Simulation summary

Compound & Space group & System & Method & Remark & Result & observed \\
\hline
Au2CuSi & P4/mmm & - & HSE06 & - & computed band gap Eg 0.00 eV & - \\
BaAuAs & P63/mmc & - & r2SCAN & - & enthalpy of formation -1.08 eV per atom & - \\
L12 Pt3Sn & - & - & MS0 & - & volume 15.8 Å³/atom & volume 16.00 Å³/atom (diffraction) \\
Ru2Rh & I4/mmm & - & WC & - & volume 13.6 Å³/atom & - \\
TiAuIn & F-43m & - & r2SCAN & - & directionally averaged hole effective mass (harmonic mean) 0.933 m_e & - \\
Rb2PbSe2O8 & R-3m & - & PBEsol & - & second-order elastic constant C13 22.86 GPa; second-order elastic constant C33 66.73 GPa; second-order elastic constant C44 18.05 GPa; ν_VRH 0.305; polycrystalline longitudinal elastic wave velocity vl 3.431 km s⁻¹; transverse sound velocity vt of the polycrystalline aggregate 1.818 km s⁻¹ & - \\
KNa2ZnH5 & Immm & - & r2SCAN+D3(BJ)-ATM & - & static k value 12.6 & - \\
Ga2Al2As3Sb & R3m & - & PET-OMAD-S (machine-learned potential) & - & G_VRH 33.92 GPa; VRH Young's modulus 85.37 GPa; second-order elastic constant C11 109.7 GPa; second-order elastic constant C12 35.66 GPa; second-order elastic constant C13 29.50 GPa; second-order elastic constant C33 121.7 GPa & - \\
VNb2C2 & R-3m & - & PBEsol & - & enthalpy of formation -0.54 eV per atom & - \\
Rb4Br2IClF4 & Amm2 & on the lattice of Cs4Br2IClF4 & r2SCAN & - & min. optical phonon freq. at Γ (imag. as negative) -36.09 cm-1; direction-averaged optical dielectric constant 2.410; orientationally averaged refractive index in the long-wavelength limit 1.552 & - \\
ordered Si0.75Ge0.25O2 & Pmmm & - & r2SCANh & - & computed band gap Eg 5.95 eV & - \\
MgNi2AuN & P4/mmm & - & PBEsol & without LO-TO splitting & highest-frequency Γ mode without LO–TO splitting 623 cm-1 & - \\
ZnTlAlSeTe3 & P1 & - & r2SCAN & - & min. optical phonon freq. at Γ (imag. as negative) 49.94 cm-1 & - \\
Ti2C (dititanium carbide) & P-3m1 & - & revTPSS & - & volume 13.0 Å³/atom & - \\
Ca3GaO & Pm-3m & +0.8% biaxial strain in the (001) plane & HSEsol & doubtful: the k-mesh, or the interpolation on it, may be too coarse & E_strained − E_unstrained 1.095 meV atom⁻¹; mean in-plane stress (negative in compression) 0.977 GPa & - \\
NaLi3Be2S4 & Cm & - & HSE06 & - & smallest first-neighbour distance of sulfur 2.094 Å; maximum first-shell bond length around sulfur 2.148 Å & - \\
MgZnPb2As4 & I-4 & - & r2SCAN & - & volume 27.9 Å³/atom & - \\
CsCdGaCl6 & P312 & - & HSE06 & - & computed direct band gap 5.053 eV & - \\
AlGaS2Te & Cc & - & MS1 & doubtful & conduction-band effective mass 0.46 m_e & - \\
AgSeO3 & P21/m & +4.5% biaxial strain in the (001) plane & HSE06 & - & volume 13.6 Å³/atom & - \\
MgSe (magnesium selenide) & R3m & -0.8% uniaxial strain along [1-100] & r2SCAN & - & E_strained − E_unstrained 0.304 meV atom⁻¹; uniaxial tensile stress (negative in compression) -0.392 GPa & - \\
InVO4 (indium vanadate) & Cmcm & - & r2SCAN & - & a-axis length 5.745 Å; length of lattice vector b 8.523 Å; c 6.644 Å; ρ_calc 4.691 g/cc; nearest-neighbor distance averaged over all atoms 1.776 Å; shortest In nearest-neighbor distance 2.136 Å & a = 5.765, b = 8.542, c = 6.592 Å (diffraction, on the paper's own axes); InVO4 (phase not stated): density 4.61 g/cm³ (crystalline phase) \\
Ta5NbCN2 & P3m1 & - & r2SCAN & - & phonon-limited basal-plane resistivity at 300 K 31.94 micro-ohm cm; 300 K lattice-scattering resistivity along c 34.18 micro-ohm cm; λep 0.634; conduction-electron mean free path at 300 K 4.017 nm & - \\
B1 hafnium mononitride & - & -0.8% uniaxial strain along [111] & HSE06 & - & computed band gap Eg 0.00 eV & unstrained HfN (Fm-3m): band gap 0 eV (a metal, no gap) \\
SnZrSSe3 & P3m1 & - & r2SCAN+D3(BJ) & - & enthalpy of formation -1.04 eV per atom & - \\
Sr4Ir2Pt2C3N & Fmmm & - & LAK & - & mean density of states in a window of roughly ±0.4 eV centred on EF 0.329 states/eV per atom & - \\
Sr2MnZnO2Se2 & Cm & - & r2SCAN+rVV10 & - & conduction-band effective mass 0.23 m_e & - \\
KAgCaSeS & P-1 & - & PET-MAD-S 1.6 (machine-learned potential) & - & G_VRH 9.18 GPa; VRH Young's modulus 23.48 GPa; ν_VRH 0.280; polycrystalline longitudinal elastic wave velocity vl 3.027 km s⁻¹; transverse sound velocity vt of the polycrystalline aggregate 1.675 km s⁻¹; Debye temperature from elastic wave velocities 178.3 K & - \\
NaScS2 & R-3m & - & Hartree-Fock & - & computed direct band gap 11.07 eV & - \\
YIn2S3 & P-3m1 & - & HSE06 & - & second-order elastic constant C33 80.53 GPa; second-order elastic constant C44 14.85 GPa; ν_VRH 0.322; polycrystalline longitudinal elastic wave velocity vl 3.987 km s⁻¹; transverse sound velocity vt of the polycrystalline aggregate 2.044 km s⁻¹; Debye temperature from elastic wave velocities 234.0 K & - \\
Sc3SiN & P4/mbm & - & PBEsol & - & volume 15.9 Å³/atom & - \\
Pt3AuAl8 & Pm-3m & - & r2SCAN & - & ρ_calc 7.936 g/cc; nearest-neighbor distance averaged over all atoms 2.559 Å; a-axis length 5.933 Å; average distance d_avg from Au to the 8 nearest atoms 2.617 Å; average distance d_avg from Pt to the 8 nearest atoms 2.553 Å & - \\